crystal & space group & functional & atomic volume [Å3/atom] & experimental value \\
\hline
Mg4Ir7As6 & Im-3m & r2SCAN & 16 & volume = 15.53 Å³/atom (diffraction) \\
zinc sulphate (ZnSO4) & Pna21, #33 & HSE06 & 12 & ZnSO4 (Pnma): volume = 11.48 Å³/atom (diffraction) \\
Zn4GeTe5 & P3m1, #156 & r²SCAN+rVV10 & 28 & - \\
Tb2Pd2Pb & P4/mbm, #127 & r2SCAN & 22 & volume = 22.15 Å³/atom (diffraction) \\
Ag3TaTe3Se & R3m, #160 & r2SCAN & 33 & - \\
Cu2Ti5O11 & P-1, #2 & r²SCAN+U & 13 & - \\
high-temperature La2WO6 & - & HSE06 & 15 & volume = 15.04 Å³/atom (298 K, diffraction) \\
Ba4Sr3O2(O2)5 & C2/m, #12 & HSE06 & 17 & - \\
BeZn2P6 & Pna21 & r2SCAN & 19 & - \\
Th2PO2 & P-3m1, #164 & r2SCAN & 19 & - \\
Mo6Ni16Ge7 & Fm-3m, #225 & r2SCAN & 12 & - \\
CuAlSi2N4 & Pc, #7 & r2SCAN & 10 & - \\
vanadium(V) oxide (V2O5) & Cc, #9 & r2SCAN & 13 & V2O5 (Pmmn): volume = 12.91 Å³/atom (diffraction) \\
cadmium gallium selenide (CdGa2Se4) & C2221, #20 & r²SCAN+rVV10 & 26 & CdGa2Se4 (I-4): volume = 25.28 Å³/atom (diffraction) \\
Ti2AgC & P-3m1 & r2SCAN & 14 & - \\
MgTe2O5 & Pbcn, #60 & r2SCAN & 15 & volume = 14.44 Å³/atom (295 K, diffraction) \\
Y3CTe & Pm-3m & r²SCAN+rVV10 & 23 & - \\
BaIn2Te2Se2 & Pnma & r²SCAN+rVV10 & 30 & - \\
ThGeSe3 & P21/m, #11 & r²SCAN+D4 & 26 & - \\
Ti2V3CrB2C4 & Amm2 & r2SCAN & 9 & - \\
iron(III) oxide (Fe2O3) & Cmc21, #36 & HSE06 & 16 & Fe2O3 (R-3c): volume = 10.06 Å³/atom (diffraction) \\
B2 cobalt aluminide & - & PBEsol & 11 & - \\
Nb2MoCN2 & Pmm2, #25 & r2SCAN & 11 & - \\
Ca2GeSe4 & Pnma, #62 & r²SCAN+rVV10 & 29 & - \\
TiGeSb & P4/nmm, #129 & r2SCAN & 19 & volume = 18.76 Å³/atom (295 K, diffraction) \\
InAl2Sb3 & P-4m2, #115 & r²SCAN+rVV10 & 31 & - \\
TlBa2SbO6 & Fm-3m, #225 & r2SCAN & 15 & - \\
CaAg6O8 & Pm-3, #200 & r2SCAN & 14 & - \\
titanyl nitrate (TiO(NO3)2) & C2/c, #15 & r²SCAN+U+rVV10 & 13 & - \\
Ba2AuO3 & Cmcm, #63 & r²SCAN+rVV10 & 18 & - \\
BaAg2GeS4 & Ama2, #40 & r²SCAN+rVV10 & 24 & BaAg2GeS4 (I-42m): volume = 23.36 Å³/atom (diffraction) \\
SrSmTl2 & P4/mmm & BEEF-vdW & 32 & - \\